Computed values

In experiments on MnMoO4 (C2/m), the volume is 14.23 Å³/atom (diffraction). We ran r2SCAN+U+rVV10 on MnMoO4 (R-3) and found that its atomic volume is 14.2 Å³ per atom.